Computed values

According to HSEsol, Li2AlBS4 (#82) has a calculated widest band gap in the vicinity of the Fermi level of 3.857 eV and a calculated E_gap (HOMO-LUMO) of 3.857 eV. According to DFT-PBEsol, neutral H in an interstitial position in NaSrLaBr6 (#143) (supercell of 27 atoms) (remark: doubtful: two programs disagree under PBEsol) has a calculated widest band gap in the vicinity of the Fermi level of 1.059 eV. At the DFT-HSE06 level, P substituting for O (4-fold site) in La4Ti3O12 (R-3) (1 in 24) shows a calculated widest band gap in the vicinity of the Fermi level of 1.276 eV, a calculated E_gap (HOMO-LUMO) of 1.276 eV, a cell spin magnetic moment of 1 μB and a largest atomic spin magnetic moment of 0.542 μB. Experimentally, undoped La4Ti3O12 (R-3) has a band gap of 3.95 eV (powder, diffuse reflectance onset). According to DFT-HSE06, Ge on the Al site in Fr2TlAlF6 (#225) (x_Ge = 14.3%) has a calculated widest band gap in the vicinity of the Fermi level of 3.591 eV, a calculated E_gap (HOMO-LUMO) of 1.480 eV, a cell spin magnetic moment of 1 μB and a largest atomic spin magnetic moment of 0.294 μB. At the DFT-PBEsol level, O on the N site (site 3 of 8) in ordered Sc0.375In0.125Al0.5N (#6) (x_O = 12.5%) shows a calculated widest band gap in the vicinity of the Fermi level of 1.319 eV and a calculated E_gap (HOMO-LUMO) of 0.000 eV. According to DFT-HSE06, Li substituting for Hg in Cd2Hg2ZnS5 (F222) (1 in 6) has a calculated widest band gap in the vicinity of the Fermi level of 1.696 eV and a calculated E_gap (HOMO-LUMO) of 0.000 eV. At the DD-PBE0 level, Al on the Se site in Cs2SeF2Cl4 (#139) (1 of 4 replaced) shows a calculated widest band gap in the vicinity of the Fermi level of 4.266 eV, a cell spin magnetic moment of 1 μB and a largest atomic spin magnetic moment of 0.173 μB. According to DFT-r2SCAN, the neutral Cl vacancy in LuSb2O4Cl (#123) (supercell of 32 atoms) has a calculated widest band gap in the vicinity of the Fermi level of 1.289 eV and a calculated E_gap (HOMO-LUMO) of 0.000 eV. At the vdW-DF2 level, ordered Ba0.5Sr0.25Ca0.25Te (#10) shows a calculated widest band gap in the vicinity of the Fermi level of 1.891 eV and a calculated E_gap (HOMO-LUMO) of 1.891 eV. At the RS-DDH level, Sr on the Ba site in BaTeS3 (#62) (x_Sr = 12.5%) shows a calculated widest band gap in the vicinity of the Fermi level of 3.071 eV and a calculated E_gap (HOMO-LUMO) of 3.071 eV. At the DFT-HSE06 level, a neutral Sb-on-Ga antisite in GaAl2P2Sb (#44) (supercell of 30 atoms) shows a calculated widest band gap in the vicinity of the Fermi level of 0.681 eV and a calculated E_gap (HOMO-LUMO) of 0.681 eV. At the DFT-HSE06 level, Sr substituting for Mg (2-fold site) in MgB7 (C2/m) (1 in 8) shows a calculated widest band gap in the vicinity of the Fermi level of 2.065 eV and a calculated E_gap (HOMO-LUMO) of 2.065 eV. Experimentally, undoped MgB7 (Imma) has a band gap of 1.9 eV (single crystal, UV-vis spectroscopy). At the RS-DDH level, Se substituting for Al (site 1 of 2) in SrAl4O7 (C2/c) (1 in 8) shows a calculated widest band gap in the vicinity of the Fermi level of 3.873 eV, a calculated E_gap (HOMO-LUMO) of 3.873 eV, a cell spin magnetic moment of 1 μB and a largest atomic spin magnetic moment of 0.439 μB. Experiment gives SrAl4O7 (C2/c) an optical gap of 5.11 eV (powder, doped with 15% Dy3+, combustion synthesis, UV absorption). According to r2SCAN+D3(BJ), Ag on the Mg site in wurtzite MgSe (#186) (1 of 24 replaced) has a calculated widest band gap in the vicinity of the Fermi level of 2.687 eV and a calculated E_gap (HOMO-LUMO) of 0.207 eV. As measured, undoped MgSe (zinc blende, F-43m) has a band gap of 4.05 eV (300 K). According to DFT-r2SCAN, neutral Cu in an interstitial position in Ba2ZrGeO6 (#225) (supercell of 40 atoms) has a calculated widest band gap in the vicinity of the Fermi level of 2.707 eV and a calculated E_gap (HOMO-LUMO) of 0.000 eV. According to DFT-r2SCAN, In2GaN3 (P-4m2) has a calculated widest band gap in the vicinity of the Fermi level of 0.313 eV and a calculated E_gap (HOMO-LUMO) of 0.313 eV.